Task: estimate the PET-MAD-S 1.6 (machine-learned potential) result for In4Ga2As3Sb3 (space group Cm, no. 8).
Answer: arithmetic mean of the Voigt and Reuss shear moduli 25.29 GPa, VRH Young's modulus 64.82 GPa and highest Gamma-point phonon wavenumber of the calculated cell 239.0 1/cm

Task: estimate the DFT (PBEsol) result for Se substituting for As (site 1 of 2) in Ga3As2Sb (space group P3m1) (1 in 8).
Answer: unit-cell parameter a 4.163 Å, lattice constant c 10.10 Å, ⟨d⟩ from the doped site to its 4 NNs 2.599 Å and lattice volume change on a per-atom basis 1.581 %

Task: estimate the DFT (LDA) result for Ga2NAs (11-20) (space group R3m, no. 160) (7.1 Å slab) (remark: doubtful: it includes the strain energy of another functional's geometry).
Answer: γ_surf 0.4 J/m²

Task: estimate the revPBE+D3(BJ) result for In_Ge (site 1 of 2) in CdGeAs2 (space group Amm2, no. 38) (dopant: In, 12.5%) (remark: doubtful: the average over energy may be far from the value at the Fermi level itself, and can even change the other way).
Answer: near-Fermi-level density of states (DOS, window half-width ≈ 0.4 eV) 0.265 states/eV per atom

Task: estimate the HSE06+D3(BJ) result for In2Ga2P3As (space group Cm, no. 8).
Answer: theoretical energy band gap 0.8 eV

Task: estimate the DFT (PBE) result for PdNiGe2 (100) (space group Pmn21, no. 31) (7.0 Å slab).
Answer: near-Fermi-level density of states (DOS, window half-width ≈ 0.2 eV) 0.418 states/eV per atom

Q: What does DFT (PBEsol) give for MnFe2Ni9 (0001) (space group P-3m1, no. 164) (18.2 Å slab)?
A: The magnetic moment per atom is 1.2 μB/atom.

Task: estimate the hybrid DFT (HSE06) result for a free-standing 2D crystal of BiSbSeTe2 (space group P21/m, no. 11) (2 layers thick).
Answer: theoretical E_g^dir 0.795 eV

Task: estimate the MACE-MPA-0 (machine-learned potential) result for a neutral S vacancy (next to 1 Mo, 1 Re and 1 W) in a sheet of ReMoW2S8 (36-atom cell, from the pure elements).
Answer: E_form 2.0 eV

Task: estimate the PET-OMat-S (machine-learned potential) result for Mg_Si (next to 2 Ge and 2 Si) in GeSi5 (space group Imm2, no. 44) (1 of 25 replaced).
Answer: substitution energy E_sub 1.8 eV

Task: estimate the DFT (r2SCAN) result for InAlN2 (space group Cm).
Answer: average volume per atom 13 A^3/atom

Task: estimate the r2SCAN+D3(BJ) result for In6Se5S (space group Cm).
Answer: mean interlayer distance 8.398 Å

Task: estimate the rev-vdW-DF2 result for the (001) face of VO2(R) (4.3 Å slab).
Answer: magnetic moment per atom 0.1 μB/atom

Task: estimate the DFT (PBEsol) result for thortveitite-type Sc2Si2O7.
Answer: unit-cell parameter a 6.486 Å, b lattice parameter 8.502 Å and lattice constant c 4.703 Å
Experiment gives it a = 6.503, b = 8.498, c = 4.682 Å (structure refinement, on the paper's own axes).

Q: What does DFT (PBE) give for CuO (space group P42/mmc, no. 131)?
A: The near-Fermi-level density of states (DOS, window half-width ≈ 0.4 eV) is 0.581 states/eV per atom.

Task: estimate the DFT (LDA) result for InGaAl2As2Sb2 (space group Pm, no. 6).
Answer: polycrystalline transverse sound velocity 2.513 km/s and elastic Debye temperature θ_D 279.2 K

Task: estimate the DFT (PBE) result for Pt_Ru in RuCuAl4 (space group P4/nmm, no. 129) (1 of 4 replaced).
Answer: substitution energy E_sub -1.7 eV

Q: What does DFT (PBEsol) give for the (11-20) surface of Al2NP (space group R3m) (6.9 Å film)?
A: The γ_surf is 0.6 J/m².

Q: What does SevenNet-l3i5 (machine-learned potential) give for face-centered cubic Au (110) (13.0 Å slab)?
A: The γ_surf is 1.0 J/m².
Experimentally, Au (Fm-3m) has a mean surface energy of 1.41 J/m² (at melting point, in vacuum, zero creep).

Task: estimate the DFT (PBEsol) result for Cs2AgSbCl6 double perovskite (space group Fm-3m, no. 225).
Answer: average volume per atom 30 A^3/atom
Measurements on Cs2AgSbCl6 (Fm-3m) find a volume of 30.32 Å³/atom (213 K, diffraction).

Q: What does DFT (PBEsol) give for BaZnOS (space group Cmcm, no. 63)?
A: The average volume per atom is 19 A^3/atom.
Experiment gives BaZnOS (Cmcm) a volume of 19.47 Å³/atom (240 K, diffraction).

Q: What does DFT (PBEsol) give for Ni2GeSi (100) (space group P21, no. 4) (4.6 Å slab)?
A: The theoretical energy band gap is 0.0 eV.

Q: What does DFT (PBE) give for Hf3Ti2N5 (100) (space group C2/m, no. 12) (18.2 Å slab)?
A: The γ_surf is 2.5 J/m².

Task: estimate the DFT (PBE) result for scheelite HfGeO4.
Answer: unit-cell parameter a 4.888 Å and lattice constant c 10.59 Å
Measurements on HfGeO4 (I41/a) find a = 4.849 Å (scheelite, X-ray diffraction).